Computed values

[LDA] NbMoSe2S2 [P-6m2], Bi substituting for S, 25% Bi: density of states within about 0.4 eV of the Fermi level = 0.523 states/eV per atom
[RPBE] Si2CGe [P3m1], As at the C position (As_C), 1 in 9: density of states within about 0.4 eV of the Fermi level = 0.212 states/eV per atom
[PBE] Co [Fm-3m]: density of states within about 0.4 eV of the Fermi level = 1.147 states/eV per atom, spin polarisation near the Fermi level = -68.72 %, shear modulus (Hill average) = 99.21 GPa, Young's modulus (Hill average) = 256.2 GPa, elastic constant C11 = 283.7 GPa, elastic constant C12 = 164.6 GPa [observed: Young's modulus = 199.7 GPa (β (fcc), 298 K), C11 = 225 GPa (298 K), C12 = 160 GPa (298 K); Co (ε, hexagonal, P63/mmc): shear modulus = 76 GPa]
[optB86b-vdW] Hf4C3N [Pm-3m]: density of states within about 0.4 eV of the Fermi level = 0.176 states/eV per atom, energy of mixing from HfN and HfC in the Fm-3m structure = -56.19 meV/atom
[PBE+D3(BJ)] HfZrSeTe3 [P3m1], Br at the Te position (Br_Te) (site 2 of 6), 1 in 18: density of states within about 0.4 eV of the Fermi level = 0.301 states/eV per atom
[PBEsol] PtFe [C2/m], neutral Pt-site vacancy (V_Pt), 32-atom cell: density of states within about 0.4 eV of the Fermi level = 0.971 states/eV per atom, spin polarisation near the Fermi level = -57.90 %, net spin moment of the cell = 51.18 μB, largest spin moment on one atom = 2.966 μB
[r²SCAN] PbSi11 [P3m1], As at the Si position (As_Si) (site 5 of 11), 1 in 44: density of states within about 0.4 eV of the Fermi level = 0.126 states/eV per atom
[PBE+D3(BJ)] tetragonal Bi2Pd: density of states within about 0.4 eV of the Fermi level = 0.386 states/eV per atom